[DFT (PBEsol)] tetragonal In4 Pb3 Sn1 (No. 121): density ρ = 8.812 g/cm^3, average nearest-neighbor distance ⟨d_NN⟩ = 3.021 angstrom, lattice parameter along the a axis = 8.414 angstrom, cell length c = 6.387 angstrom, mean separation ⟨d⟩ between tin and its 6 closest neighbors = 3.027 angstrom, mean separation ⟨d⟩ between lead and its 6 closest neighbors = 3.164 angstrom
[optB88-vdW] Pb2SnSeTe2 (P-3m1), (10-10) surface, 15.7 Å film (remark: doubtful: it includes the strain energy of another functional's geometry): γ_surf = 0.50 J/m2
[PBE+D3] Si5C3 (P-43m), neutral C interstitial, 32-atom cell: theoretical widest band gap in the vicinity of the Fermi level = 0.202 eV, theoretical E_gap (HOMO-LUMO) = 0.202 eV
[DFT (PBEsol)] cubic ordered Mg0.75Zn0.25O (No. 221), neutral Mg vacancy defect (Vac_Mg), supercell of 32 atoms: average outward relaxation of the first-neighbor shell around the defect = 0.112 angstrom, maximum host-atom displacement = 0.126 angstrom
[DFT (PBEsol)] D022 VAl3 (No. 139): density of electronic states g(E) within roughly 0.2 eV on either side of the Fermi level = 0.255 states/eV per atom, average Fermi velocity = 1.997 10⁵ m/s
[DFT (PBEsol)] NiAl3 (Cmmm), Pd substituting for Ni, 25% Pd: lattice parameter along the a axis = 5.236 angstrom, b = 7.553 angstrom, cell length c = 2.869 angstrom, average distance from the impurity site to the 12 nearest atoms = 2.755 angstrom, relative change in mean atomic volume = 2.039 %
[HSE06@PBE] antifluorite Li2Te (No. 225): theoretical E_g (direct) = 4.035 eV
[DFT-LDA] SnGe2Si5 (P3m1), Sb substituting for Ge (next to 1 Ge and 3 Si), 1 in 8: density of electronic states g(E) within roughly 0.4 eV on either side of the Fermi level = 0.169 states/eV per atom
[DFT (r2SCAN)] orthorhombic O4 Ta1 V1 (No. 22): density of electronic states g(E) within roughly 0.4 eV on either side of the Fermi level = 0.266 states/eV per atom, spin polarisation of the electronic states near the Fermi level = 95.42 %, largest on-site spin moment = 1.878 Bohr magnetons
[optB88-vdW] BN (P-6m2): V/N = 8.8 Å3/atom; vs experiment: BN (F-43m): volume 5.91 Å³/atom (diffraction)
[DFT (PBEsol)] (10-10) rhombohedral Au1 Pd1 surface (No. 166), 6.5 Å thick: work function = 5.31 eV
[BLYP] hcp Li (P63/mmc), W substituting for Li, 1 in 48: density of electronic states g(E) within roughly 0.4 eV on either side of the Fermi level = 0.507 states/eV per atom
[DFT (r2SCAN)] (010) orthorhombic Si4 Ti1 V1 surface (No. 38), 8.7 Å thick: work function = 4.50 eV
[DFT (PBEsol)] (10-10) rhombohedral Co1 Ni1 surface (No. 166), 4.9 Å thick: average nearest-neighbor distance ⟨d_NN⟩ = 2.375 angstrom, slab thickness between the outermost nuclei = 4.065 angstrom, minimum nearest-neighbour distance = 2.350 angstrom
[PET-OMAD-S (machine-learned potential)] Ga2AlPAs2 (P3m1): V/N = 21.9 Å3/atom
[DFT (PBEsol)] rhombohedral Al1 Mg1 O8 Sc3 Zn1 (No. 160): density ρ = 3.997 g/cm^3, average nearest-neighbor distance ⟨d_NN⟩ = 1.985 angstrom, lattice parameter along the a axis = 6.108 angstrom, cell length c = 14.64 angstrom, mean separation ⟨d⟩ between aluminum and its 6 closest neighbors = 1.969 angstrom, mean separation ⟨d⟩ between scandium and its 6 closest neighbors = 2.091 angstrom
[DFT (PBE)] (100) tetragonal ordered In0.8Al0.2P surface (No. 82), 4.6 Å thick: work function = 4.33 eV
[DFT (PBE)] hexagonal ordered Mo0.5W0.5Se2 (No. 187), neutral Se vacancy defect (Vac_Se) (next to 3 Mo), supercell of 24 atoms: theoretical widest band gap in the vicinity of the Fermi level = 0.208 eV, theoretical E_gap (HOMO-LUMO) = 0.208 eV; vs experiment: Mo0.5W0.5Se2 (monolayer, P63/mmc): optical gap 1.63 eV (monolayer, 12 K, photoluminescence)
[DFT (PBE)] trigonal Ga1 In1 N3 Sc1 (No. 156), substitutional Hg on the Ga site (Hg_Ga), 1 out of 4: substitution energy E_sub = 3.83 eV
[PET-OMat-S (machine-learned potential)] trigonal C1 Cr1 Hf2 N2 (No. 156): minimum optical phonon frequency ω_min at the Γ point (imaginary modes negative) = 87.40 cm-1
[GFN1-xTB (tight binding)] triclinic C1 Si4 (No. 1): theoretical bandgap energy = 0.00 eV; vs experiment: Si0.8C0.2 (alloy, amorphous): band gap 2.0 eV (film, plasma-deposited from SiH4 and C2H4)
[DFT (PBEsol)] 3C-SiC, substitutional In on the Si site (In_Si), 1 out of 27 (remark: doubtful: it includes the strain energy of another functional's geometry): substitution energy E_sub = 4.46 eV
[DFT (PBEsol)] wurtzite ZnSe (P63mc), (11-20) surface, 8.1 Å film (remark: doubtful: it includes the strain energy of another functional's geometry): γ_surf = 0.36 J/m2; vs experiment: ZnSe (F-43m): surface energy 0.6 J/m² ((110) face, fracture energy, fracture experiments)
[DFT (PBE)] Ca3La3CdPb (R-3m) (remark: doubtful: it includes the strain energy of another functional's geometry): excess enthalpy over a mechanical mixture of R-3m Ca3La3Pb2 and R-3m Ca3La3Cd2 = 2.783 meV atom⁻¹
[r²SCAN+rVV10] Co1 Fe1, (11-20) thin film, ~9 Å thick, outermost Fe replaced by Ti (remark: doubtful: the cells may differ in a second way, such as a distortion that only some of them made, so their differences needn't come from the stated change): net magnetic moment μ = 1.64 Bohr magnetons per atom
[DFT (PBE)] tetragonal I3 Li1 O8 (No. 81) (remark: doubtful): electron band mass = 1.33 m0
[DFT-LDA] (010) monoclinic Ag2 Cu1 Sn1 surface (No. 11), 6.8 Å thick (remark: doubtful: it includes the strain energy of another functional's geometry): γ_surf = 1.00 J/m2
[PBE+D3(BJ)] InGa3Se3S (P3m1), P substituting for Se (site 3 of 3), 1 in 12 (remark: doubtful: the moment doesn't fit the electron count, so bands are partly filled on this k-mesh): total spin moment m_s of the cell = 0.556 Bohr magnetons, largest on-site spin moment = 0.053 Bohr magnetons
[DFT (PBE)] (110) tetragonal Na1 Pd2 Sc1 surface (No. 123), 9.1 Å thick: work function = 3.29 eV
[MACE-MPA-0 (machine-learned potential)] SnSiO4 (C2221) (remark: without LO-TO splitting): maximum zone-center phonon frequency (no LO-TO splitting) = 990 cm-1
[SevenNet-l3i5 (machine-learned potential)] monoclinic ordered Sn0.5Ge0.5Sb2Te4 (No. 12), neutral Te antisite on the Sb site (Te_Sb) (site 2 of 2), pure-element reservoirs, 42-atom supercell (remark: doubtful: it includes the strain energy of another functional's geometry): defect formation energy = 0.60 eV
[SCAN] NaBeAs (P63/mmc), (11-20) surface, 5.7 Å film: ionization potential (IP) = 4.66 eV